According to SCAN, Ta2NbPO10 (Cm) has a calculated smallest direct gap of 2.782 eV.

According to r²SCAN, Al₇Co₂Mn₂ (C2/m, monoclinic) (biaxial ε_∥ = -2%, (001) plane) has a lattice constant a of 6.096 Å, a lattice constant b of 7.555 Å, a lattice constant c of 6.491 Å, a density of 4.762 g/cm³, a mean distance to the nearest neighbour of 2.411 Å and a shortest distance from Al to its first shell of neighbours of 2.363 Å.

According to r²SCAN, NiVGe (P6̄m2, hexagonal) ([0001]–[11̄00] shear strain: +3%) has a reflectance at 589 nm of 47.47 %, a refractive index at 589 nm of 3.559, an extinction coefficient at 589 nm of 2.513, a refractive index at 193 nm of 1.880 and an extinction coefficient at 193 nm of 2.154.

At the r²SCAN level, In₂NaAgSe₄ (I4̄2m, tetragonal) (remark: doubtful) shows a hole mass (harmonic mean over directions) of 0.416 m_e.

At the r²SCAN level, InPd₆Mg (P4/mmm, tetragonal) shows an elastic constant C33 of 171.7 GPa, an elastic constant C44 of 66.40 GPa, a Poisson's ratio (Hill average) of 0.388, a longitudinal speed of sound in a polycrystal of 4.397 km/s, a transverse speed of sound in a polycrystal of 1.883 km/s and an elastic Debye temperature of 253.6 K.

At the PBE0 level, ZnBe₃S₃Te (Pm, monoclinic) shows a calculated smallest direct gap of 3.244 eV and a median energy of the optical transitions of 7.968 eV.

According to HSEsol, FeLa₂LiO₆ (R3̄, rhombohedral) (remark: not the ground state) has a calculated band gap of 2.6 eV.

At the WC level, TaPt (Pm-3m) shows a density of states within about 0.2 eV of the Fermi level of 1.345 states/eV per atom and a mean Fermi velocity of 4.481 10⁵ m/s.

According to HSE06, GaPt₆Ge (I4̄2m, tetragonal) (biaxial ε_∥ = +1.6%, (001) plane) has a calculated band gap of 0.0 eV.

According to GGA-PBEsol, Cd₂PbSe₃ (C2/c, monoclinic) has a calculated band gap of 0.0 eV.

According to GGA-PBEsol, Cd4MgSe5 (I-4) has a volume of 28 Å³ per atom.

At the GGA-PBEsol level, CdS (R3m) (+1.5% uniaxial strain along [1-100]) shows a volume of 25 Å³ per atom. Experiment gives unstrained CdS (F-43m) a volume of 24.81 Å³/atom (diffraction).